Ca2V(PO4)(P2O7) (P21/c): theory against experiment

Volume. Measurements give 11.74 Å³/atom (296 K, diffraction). Calculations give 11.77 Å³/atom with r2SCAN+U.